Experimentally, GaTe0.5Se0.5 (alloy, monoclinic, C2/m) has a band gap of 1.8 eV (nanostructure, photoluminescence). Within HSE06@PBE, Ga2TeSe (P-6m2) is found to have a calculated band gap Eg of 0.75 eV.

CdAg (Pm-3m) was studied in r2SCAN meta-GGA, where its density of states within about 0.2 eV of the Fermi energy equals 0.241 states/eV per atom, its avg. Fermi velocity vF equals 16.12 10⁵ m/s, its Hill-averaged shear modulus GH equals 18.65 GPa, its Young's modulus (Voigt–Reuss–Hill average) equals 52.30 GPa, its stiffness matrix element C11 equals 91.49 GPa and its stiffness matrix element C12 equals 87.48 GPa.

Within DFT-LDA, Ti3ZrN4 (Pm-3m) is found to have a volume of 9.9 Å³ per atom.

Within PET-MAD-S 1.6 (machine-learned potential), LuAgS2 (R-3m) is found to have a volume of 20.7 Å³ per atom.

Experiment gives MnS (F-43m) a volume of 21.95 Å³/atom (diffraction). Within MACE-MPA-0 (machine-learned potential), MnS (R-3m) is found to have a volume of 16.8 Å³ per atom.

21R-SiC was studied in PET-OMat-S (machine-learned potential), where its relative energy vs. the P63mc polymorph equals -0.14 meV/atom.

Within HSE06 hybrid DFT, SnMg2S3 (P-3m1) is found to have a calculated band gap Eg of 1.55 eV.

Within r2SCAN meta-GGA, SnBi (I-4m2) is found to have a density of states within about 0.2 eV of the Fermi energy of 0.503 states/eV per atom, an avg. Fermi velocity vF of 11.24 10⁵ m/s and a relative energy vs. the Cmce polymorph of -31.79 meV/atom.

AlGaScN3 (I4mm) (-1.5% [110] uniaxial strain) was studied in DFT (PBE) (remark: doubtful), where its conduction-band effective mass equals 0.26 m_0.

Within GW (G0W0@PBE), Li2ClBr (R-3m) (+0.75% shear strain between [1-100] and [0001]) is found to have a calculated direct gap Eg,dir of 7.355 eV.

Within r2SCAN meta-GGA, Sn2LaNaO6 (I-42m) is found to have a calculated direct gap Eg,dir of 2.762 eV.

Within HSE06@PBE, Ge3Si3N8 (P-6) ((0001) biaxial strain, ε = +1%) is found to have a calculated band gap Eg of 4.53 eV.